Computed values

1. tetragonal Sr₄PBiO in No. 107: r2SCAN volume per atom 29.4 Å³ per atom
2. tetragonal CoNiGa₂ in No. 123: LDA volume per atom 11.4 Å³ per atom
3. cubic Mo in No. 229, +0.8% (111) biaxial strain: PBEsol volume per atom 15.5 Å³ per atom [lab value: unstrained Mo (Im-3m): volume 15.59 Å³/atom (diffraction)]
4. tetragonal MgY₃Ga₂ in No. 123: HSE06 volume per atom 24.2 Å³ per atom
5. monoclinic Bi₂Pd in No. 12: MS-B86bl volume per atom 24.6 Å³ per atom [lab value: Bi2Pd (I4/mmm): volume 24.46 Å³/atom (diffraction)]
6. orthorhombic Sn₂GePb₅ in No. 35, +2% (001) biaxial strain: HSE03 volume per atom 38.4 Å³ per atom
7. tetragonal BaCa₂Ag in No. 123: r2SCAN volume per atom 37.8 Å³ per atom
8. monoclinic TiMoC in No. 8: PBEsol volume per atom 12.3 Å³ per atom
9. orthorhombic MnCo in No. 51, external pressure of 8 GPa: MEAM (force field) volume per atom 11.0 Å³ per atom
10. delafossite ScCuO₂ in No. 166: PBEsol+U volume per atom 12.6 Å³ per atom [lab value: volume 12.75 Å³/atom (diffraction)]
11. trigonal InAl₃SbAs₃ in No. 156, +3% (101̄0) biaxial strain: HSE06 volume per atom 26.9 Å³ per atom
12. hexagonal Na3P in P63/mmc: PBEsol volume per atom 23.1 Å³ per atom [lab value: volume 23.32 Å³/atom (165 K, diffraction)]
13. Y2FeZnC in P4/mmm, +2.4% uniaxial strain along [110]: vdW-DF3-opt1 volume per atom 17.6 Å³ per atom
14. tetragonal NbIrCo₂ in No. 123, +1.6% (110) biaxial strain: PET-OMat-S (machine-learned potential) volume per atom 13.5 Å³ per atom
15. cubic Ba₂AuBi in No. 225: r²SCAN+SOC volume per atom 36.2 Å³ per atom
16. K2RuO2Cl4 in I4/mmm: AM05 volume per atom 24.4 Å³ per atom
17. Ag3AuS2 in R-3m: PBEsol volume per atom 24.6 Å³ per atom [lab value: Ag3AuS2 (P4132): volume 19.13 Å³/atom (diffraction)]
18. tetragonal SrCaHf₂N₄ in No. 99: r²SCAN+D3(BJ) volume per atom 16.0 Å³ per atom
19. Ge3Si7 in Imm2, -0.5% uniaxial strain along [010]: Tersoff (force field) volume per atom 20.7 Å³ per atom
20. tetragonal BaAgAl in No. 129: HSEsol volume per atom 29.0 Å³ per atom
21. monoclinic MoP₂ in No. 12, external pressure of 12 GPa: SCAN+rVV10 volume per atom 13.7 Å³ per atom
22. naquite (FeSi), +2% (001) biaxial strain: PBEsol volume per atom 11.0 Å³ per atom
23. trigonal GeSi₃ in No. 164: GFN1-xTB (tight binding) volume per atom 22.6 Å³ per atom
24. rhombohedral InAl₃As₂Sb₂ in No. 160, -1.5% (0001) biaxial strain: LDA volume per atom 26.1 Å³ per atom